DFT results

| crystal | symmetry | system | method | remark | calculated minimum vertical band gap [eV] | lab value |
|---|---|---|---|---|---|---|
| orthorhombic Rb₂Pt₃S₄ | #69 | - | PBEsol | - | 1.446 | - |
| orthorhombic zinc silicon nitride | - | - | HSE06@PBE | - | 5.197 | - |
| trigonal Ga₂AlP₂As | #156 | external pressure of 4 GPa | SCAN | - | 2.103 | - |
| hexagonal InS (indium monosulfide) | #187 | +3% biaxial (0001) strain at constant perpendicular cell length | PBE | - | 0.341 | unstrained InS (Pnnm): smallest direct gap 2.44 eV (single crystal, 300 K, optical measurements) |
| tetragonal GeZnO₂ | #99 | - | PBE0@PBE | - | 3.350 | - |
| ZrSSe | P3m1 | on the lattice of SnSSe | GW (G0W0@PBE) | - | 2.005 | - |
| tetragonal MgGeO₂ | #129 | - | HSE03 | - | 1.883 | - |
| monoclinic In₅AlP₄As₂ | #8 | - | r2SCAN+D3(BJ)-ATM | - | 1.153 | - |
| orthorhombic Sn₉Ge₃O₁₆ | #21 | - | PW91 | - | 1.563 | - |
| rhombohedral Li₄TaBiNb₂O₁₂ | #146 | +3% strain along [0001], no Poisson relaxation | PBE0@PBE | - | 4.202 | - |
| MoS₃ (molybdenum trisulfide) | - | 2D sheet | HSE06 | doubtful: the cells may differ in a second way, such as a distortion that only some of them made, so their differences needn't come from the stated change | 2.240 | - |
| NaAuBr3 | C2/m | - | HSE06 | - | 0.847 | - |
| monoclinic Al₃B₅N₈ | #6 | - | HSE06@PBE | - | 3.312 | - |
| CdBi2S4 | - | sheet | PBE | - | 1.622 | - |
| rhombohedral LiAlO₂ (lithium aluminate) | #166 | - | GW (G0W0@PBE) | - | 6.052 | - |
| trigonal Sn₅S₃Se₇ | #156 | -3% isotropic strain within the (0001) plane | r2SCAN+D3(BJ) | - | 1.218 | - |